{"compound": "(100) PdAu2Zn6 surface", "space_group": "C2/m", "system": "film thickness 12.5 Å", "method": "r2SCAN", "work function [eV]": 4.3}
{"compound": "Sc5Fe", "space_group": "C2/m", "method": "r2SCAN", "computed band gap [eV]": 0.0}
{"compound": "Al7NAs6", "space_group": "R3", "system": "Hg substituting for Al (site 1 of 3), 1 in 21", "method": "r2SCAN", "lattice constant a [Å]": 10.27, "lattice constant c [Å]": 9.533, "mean distance from the doped site to its nearest neighbour [Å]": 2.531, "change in volume per atom [%]": 1.459}
{"compound": "ScTi2InC", "space_group": "P4/mmm", "system": "neutral vacant indium site (Va_In), 30-atom simulation cell", "method": "PBEsol", "density of states within about 0.4 eV of the Fermi level [states/eV per atom]": 0.835}
{"compound": "W4Rh5Zn", "space_group": "P4/mmm", "method": "r2SCAN", "volume [Å³/atom]": 14}
{"compound": "TaMo3S4Se4", "space_group": "Pm", "system": "nanosheet, 1L", "method": "rVV10", "density of states within about 0.2 eV of the Fermi level [states/eV per atom]": 0.346}
{"compound": "CuAl2-type FeGe2", "method": "optB86b-vdW", "density of states within about 0.4 eV of the Fermi level [states/eV per atom]": 0.559, "spin polarisation near the Fermi level [%]": -24.36, "largest spin moment on one atom [μB]": 1.298, "expt.": "ordered moment = 1.2 μB (tetragonal Al2Cu type, for Fe)"}
{"compound": "InGa3Se3S", "space_group": "Pm", "system": "nanosheet, 1L", "method": "PBEsol+D3(BJ)", "electron affinity [eV]": 4.1}
{"compound": "HfZr3Bi4", "space_group": "Pmmn", "system": "hafnium-site tantalum (Ta_Hf), 1 out of 4", "method": "BEEF-vdW", "remark": "doubtful: it includes the strain energy of another functional's geometry", "substitution energy [eV]": 1.0}
{"compound": "Ga9NAs8", "space_group": "P31m", "system": "neutral Ga vacancy (site 3 of 4), 36-atom cell, from the pure elements", "method": "PET-OMat-S (machine-learned potential)", "formation energy [eV]": 2.9}
{"compound": "CaBi2ZrO6", "space_group": "R3", "system": "neutral oxygen self-interstitial (O_i), 30-atom simulation cell", "method": "DD-r2SCANH+SOC", "computed widest gap near the Fermi level [eV]": 4.313, "computed gap between filled and empty levels [eV]": 4.313}
{"compound": "Mg4Al3GaTe4Se6", "space_group": "Cm", "method": "BEEF-vdW", "volume [Å³/atom]": 27}
{"compound": "ZrVN2", "space_group": "P4/mmm", "method": "AM05", "remark": "doubtful: it includes the strain energy of another functional's geometry", "energy of mixing from ZrN and VN in the Fm-3m structure [meV/atom]": 181.9}
{"compound": "SnGeS2Se2", "space_group": "Cm", "system": "nanosheet, 2-layer", "method": "PBEsol+D3(BJ)", "remark": "doubtful: the gap is so narrow that the bands may be inverted", "hole mass (harmonic mean over directions) [m_e]": 0.450}
{"compound": "Mg4Sc5Rh", "space_group": "P4/mmm", "system": "(110) surface, 9.2 Å film", "method": "HSE06", "work function [eV]": 3.4}
{"compound": "(001) HfTe2Cl2 surface", "space_group": "C2/m", "system": "film thickness 12.9 Å", "method": "HSE06", "remark": "doubtful: it includes the strain energy of another functional's geometry", "surface energy [J/m2]": -0.1}
{"compound": "(11-20) RbLuO2 surface", "space_group": "P6_3/mmc", "system": "film thickness 5.1 Å", "method": "PBEsol", "electron affinity [eV]": 1.4}
{"compound": "Cd5HgSeTe5", "space_group": "P3m1", "system": "neutral vacant cadmium site (Va_Cd) (site 5 of 5), 36-atom simulation cell", "method": "PBEsol", "remark": "doubtful", "net spin moment of the cell [μB]": 0.450, "largest spin moment on one atom [μB]": 0.077}
{"compound": "K2TiBrCl5", "space_group": "I4mm", "method": "PET-OMat-S (machine-learned potential)", "formation energy [eV/atom]": -1.9}
{"compound": "Y3Au2Ag3", "space_group": "P-62m", "method": "PBEsol", "elastic constant C33 [GPa]": 111.5, "elastic constant C44 [GPa]": 38.00, "Poisson's ratio (Hill average)": 0.328, "longitudinal speed of sound in a polycrystal [km/s]": 3.743, "transverse speed of sound in a polycrystal [km/s]": 1.893, "elastic Debye temperature [K]": 225.9}
{"compound": "Ca2TiPt3Si4", "space_group": "C222", "system": "platinum-site cobalt (Co_Pt) (4-fold site), 1 out of 9", "method": "r2SCAN+rVV10", "substitution energy [eV]": 2.2}
{"compound": "Cd4Pt4SiGe3", "space_group": "Pm", "method": "r2SCAN", "density of states within about 0.4 eV of the Fermi level [states/eV per atom]": 0.305, "energy of mixing from CdPtSi and CdPtGe in the Pnma structure [meV/atom]": -1.955}
{"compound": "(100) Co3Al2B2 surface", "space_group": "Cmmm", "system": "film thickness 5.8 Å", "method": "BEEF-vdW", "remark": "doubtful: the cells may differ in a second way, such as a distortion that only some of them made, so their differences needn't come from the stated change", "density of states within about 0.2 eV of the Fermi level [states/eV per atom]": 0.707, "spin polarisation near the Fermi level [%]": -19.38}
{"compound": "(010) MoIr2 surface", "space_group": "Cmcm", "system": "film thickness 14.3 Å", "method": "r2SCAN", "work function [eV]": 5.5}